Computed values

According to PBE0@PBE, palladium selenate (C2/c, #15) (strained +1.2% in shear between [100] and [010]) has a theoretical energy band gap of 3.90 eV. According to PBE, sodium telluride (P6<sub>3</sub>/mmc, #194) has a theoretical energy band gap of 0.98 eV. In experiments on CuGaSeTe (I-42d), the band gap is 1.5 eV (film, optical transmittance and reflectance). According to TPSS, CuGaSeTe (Cm) has a theoretical energy band gap of 0.00 eV. According to HSE06@PBE, an ultrathin sheet of In<sub>3</sub>GaSe<sub>3</sub>S (under an in-plane biaxial strain of +1.2%) has a theoretical energy band gap of 1.97 eV. When HfO2 (P21/c) is measured, the band gap is 5.7 eV (monoclinic). At the LAK level, monoclinic hafnium oxide (P2<sub>1</sub>/c, #14) shows a theoretical energy band gap of 4.80 eV. At the GW (G₀W₀@PBE) level, Li2TaNbSe6 (R3) shows a theoretical energy band gap of 0.78 eV. When Al0.25Ga0.25In0.5P (alloy, F-43m) is measured, the band gap is 2.25 eV (disordered alloy, at direct-indirect crossover composition). According to HSE06, In<sub>2</sub>GaAlP<sub>4</sub> (P-4m2, #115) has a theoretical energy band gap of 1.89 eV. At the PBE level, AuAsP2O7 (C2) shows a theoretical energy band gap of 2.06 eV. According to HSE03, Y<sub>3</sub>AlN<sub>4</sub> (Pm, #6) has a theoretical energy band gap of 2.62 eV. At the HSE03 level, BaSrFeBiO<sub>6</sub> (F-43m, #216) (+1% axial strain in the [110] direction) (remark: not the ground state) shows a theoretical energy band gap of 0.00 eV. At the r2SCAN+D3(BJ) level, Ga<sub>7</sub>AlP<sub>3</sub>As<sub>5</sub> (Cm, #8) (+0.8% equibiaxial strain in (001)) shows a theoretical energy band gap of 1.38 eV. In the lab, Nb2O5 (phase not stated) shows a band gap of 3.4 eV (n-type). According to HSE06@PBE, niobium pentoxide (P2<sub>1</sub>/m, #11) (+2.4% axial strain in the [100] direction) has a theoretical energy band gap of 4.56 eV. According to HSE06@PBE, an ultrathin sheet of germanium monosulfide (under an in-plane biaxial strain of -1.5%) has a theoretical energy band gap of 2.11 eV. Experimentally, Mg0.5Zn0.5O (alloy) has a band gap of 4.5 eV (film, metastable solid solution). At the PBEsol level, ordered Mg<sub>0.5</sub>Zn<sub>0.5</sub>O (R-3m, #166) ((0001) in-plane biaxial strain of +2%, no out-of-plane cell relaxation) shows a theoretical energy band gap of 2.35 eV. When Cd0.25Zn0.75S (alloy, P63mc) is measured, the band gap is 3.2 eV (film, optical absorption). At the HSE06@PBE level, ordered Cd<sub>0.25</sub>Zn<sub>0.75</sub>S (P3m1, #156) shows a theoretical energy band gap of 2.68 eV. At the TPSS level, CrMoN<sub>2</sub> (P-3m1, #164) shows a theoretical energy band gap of 0.00 eV.